First-principles data

| Compound | Space group | System | lab value | Functional | Result |
|---|---|---|---|---|---|
| N4Ti2W | No. 65 | - | - | DFT (r2SCAN) | cell volume per atom 10.7 A^3/atom |
| Fe3Pd | P4/mmm | - | Fe3Pd (Pm-3m): volume 13.91 Å³/atom (diffraction) | DFT (r2SCAN) | cell volume per atom 12.8 A^3/atom |
| CsLa2NaSb8Th5 | No. 156 | - | - | hybrid DFT (HSE06) | computed band gap Eg 0.00 eV |
| BrClCs2F4Te | No. 2 | - | - | DFT (r2SCAN) | crystal density 3.83 g/cc; cohesive energy 3.32 eV/atom |
| PdAs2 | Pa-3 | - | volume 17.87 Å³/atom (diffraction) | DFT (r2SCAN) | cell volume per atom 18.3 A^3/atom |
| Ga5LiNi6O16 | No. 5 | - | - | DFT (r2SCAN) | cell volume per atom 9.8 A^3/atom |
| Cl3GeTl | No. 7 | - | - | r2SCAN+rVV10 | total magnetic moment per atom 0.00 Bohr magnetons per atom |
| Ru2AlGeSi | P4/mmm | (001) surface, slab: large | - | DFT (r2SCAN) | r²SCAN adsorption energy of CO -0.54 eV |
| AgRbS2SeZr | No. 11 | - | - | DD-RSH-CAM with spin-orbit coupling | computed Eg^dir − Eg (DD-RSH-CAM) 0.08 eV |
| Al3Ir4RbSb | No. 129 | (001) facet | - | r2SCAN+rVV10 | surface energy σ 0.13 J m-2 |
| ordered Ta0.25Nb0.75N | No. 187 | - | - | DFT (r2SCAN) | crystal density 9.87 g/cc; cohesive energy 7.14 eV/atom; D(EF) 0.062 per eV per atom |
| O16ReVW2Zr2 | No. 1 | - | - | r2SCAN+rVV10 | crystal density 6.20 g/cc; E_compound − E_competing phases 21 meV atom⁻¹; cohesive energy 6.57 eV/atom |
| Cr4KP4Sr2 | No. 12 | - | - | r2SCAN+rVV10 | exfoliation energy per unit area 29.6 meV/Å^2; E_exf (no vdW term) 21.1 meV/Å^2 |
| C2VW | No. 194 | - | - | DFT (r2SCAN) | cell volume per atom 9.6 A^3/atom |
| Cd2CuInS4 | No. 121 | - | - | r2SCAN, under hydrostatic pressure | bulk modulus from hydrostatic compression 66 GPa |
| LuAG (Al5Lu3O12) | - | Li_i | - | r2SCAN, against HSE06's band edges | donor ionization energy 0.55 eV; ionisation energy of the defect's deepest level with respect to the closer band edge 0.55 eV |
| F8NiSn | No. 2 | - | - | r2SCAN+rVV10 | crystal density 4.51 g/cc; E_compound − E_competing phases 21 meV atom⁻¹; cohesive energy 3.67 eV/atom |
| ordered Sr0.5Ca0.5O2H | No. 10 | - | - | DFT (r2SCAN) | cell volume per atom 12.7 A^3/atom |
| AgPHSF | P21/c | Pd on Ag's site | - | the study of a defect (r2SCAN, against HSE06's band edges) | ΔHf of the defect at EF = E_VBM + Eg/2 in its most favorable growth limit 1.54 eV |
| Co2MoN3 | No. 44 | - | - | DFT (r2SCAN) | highest magnetic moment on any atom 1.70 μ_B; net magnetization 0.00 T; spin polarization ratio at the Fermi energy (absolute value) 0.00 %; lowest energy among non-FM spin configurations, referenced to FM -77 meV per magnetic atom |
| S2V | No. 164 | - | - | rev-vdW-DF2 | heat of formation -0.96 eV/atom |
| GaPd3 | No. 194 | - | - | DFT (r2SCAN) | cell volume per atom 14.7 A^3/atom |
| PtHg2 | P-62m | - | - | DFT (LDA) | K0 137 GPa |
| Al5CO4N | P3 | - | - | hybrid DFT (HSE06) | computed minimum direct band gap 5.08 eV |
| BiIr3Sc2 | No. 129 | - | - | DFT (r2SCAN) | total magnetic moment per atom 0.00 Bohr magnetons per atom |
| ordered ZrGe0.5Si0.5Se | No. 71 | - | - | DFT (r2SCAN) | modulus of elasticity in shear 66 GPa; modulus of elasticity in tension 165 GPa |
| ClGe7Sc4 | No. 63 | - | - | DFT-PBEsol | K0 85 GPa |
| CoTe | No. 194 | (11-22) facet | - | DFT (r2SCAN) | workfunction 4.69 eV |
| CoGe4Ni2 | No. 12 | - | - | DFT (r2SCAN) | crystal density 7.90 g/cc; E_compound − E_competing phases 58 meV atom⁻¹; cohesive energy 4.34 eV/atom; D(EF) 0.46 per eV per atom |
| S3Zr | No. 11 | - | optical gap 2.2 eV (ZrSe3 type, optical absorption) | hybrid DFT (HSE06) | computed band gap Eg 1.92 eV |
| ScHf3Ni12 | Im-3m | - | - | DFT (r2SCAN) | crystal density 10.66 g/cc; E_compound − E_competing phases 11 meV atom⁻¹; cohesive energy 5.40 eV/atom; D(EF) 0.21 per eV per atom |
| CsGeSe2 | No. 12 | - | - | r2SCAN+rVV10 | total magnetic moment per atom 0.00 Bohr magnetons per atom |